Simulation summary

Rb2TaSeCl5 in I4mm by r2SCAN+rVV10 => ΔEf -1.9 eV atom⁻¹
Y2HfS5 in #63 by r2SCAN+rVV10 => ΔEf -2.1 eV atom⁻¹
Mg2ScS3 in #164 by r2SCAN meta-GGA => ΔEf -1.8 eV atom⁻¹
Pd14AgSb in P4/mmm by r2SCAN meta-GGA => ΔEf -0.1 eV atom⁻¹
CsNaV2O6 in C2/c by r2SCAN meta-GGA => ΔEf -2.5 eV atom⁻¹
LaAu12 in #139 by r2SCAN meta-GGA => ΔEf -0.2 eV atom⁻¹
Y4CSb2 in #139 by r2SCAN+rVV10 => ΔEf -1.0 eV atom⁻¹
La5Sc in #65 by r2SCAN meta-GGA => ΔEf 0.0 eV atom⁻¹
VCr2 in #139 by r2SCAN meta-GGA => ΔEf 0.0 eV atom⁻¹
RbCrP2Se6S in C2 by r2SCAN+rVV10 => ΔEf -0.6 eV atom⁻¹
Ba2GdAg5Se6 in C2/m by r2SCAN+rVV10 => ΔEf -1.2 eV atom⁻¹
Cs3InS3 in #12 by r2SCAN+rVV10 => ΔEf -1.3 eV atom⁻¹
TlNpVCl6 in #163 by r2SCAN+U+rVV10 => ΔEf -1.8 eV atom⁻¹
BaSr2PdO5 in #71 by r2SCAN meta-GGA => ΔEf -2.2 eV atom⁻¹
Ba2RhIrGe2 in #115 by r2SCAN+rVV10 => ΔEf -0.7 eV atom⁻¹
W3MoAl in #12 by r2SCAN meta-GGA => ΔEf 0.0 eV atom⁻¹
Tl5TaS4Cl2 in #38 by r2SCAN+rVV10 => ΔEf -0.9 eV atom⁻¹
Mg2FePt5 in Pbam by r2SCAN meta-GGA => ΔEf -0.6 eV atom⁻¹
Co2MnAl in #225 by r2SCAN meta-GGA => ΔEf -0.4 eV atom⁻¹ [experimental value: Co2MnAl (alloy, Pm-3m): formation enthalpy -110.4 kJ/mol (298 K, high-temperature direct synthesis calorimetry)]
Li2HfS3 in #12 by r2SCAN meta-GGA => ΔEf -1.7 eV atom⁻¹
YNbON2 in #26 by r2SCAN meta-GGA => ΔEf -2.1 eV atom⁻¹
Fe3Ni5 in #65 by r2SCAN meta-GGA => ΔEf -0.1 eV atom⁻¹
Ca5Au4Ga in #123 by r2SCAN meta-GGA => ΔEf -0.7 eV atom⁻¹
In2ClF in #11 by r2SCAN+rVV10 => ΔEf -1.4 eV atom⁻¹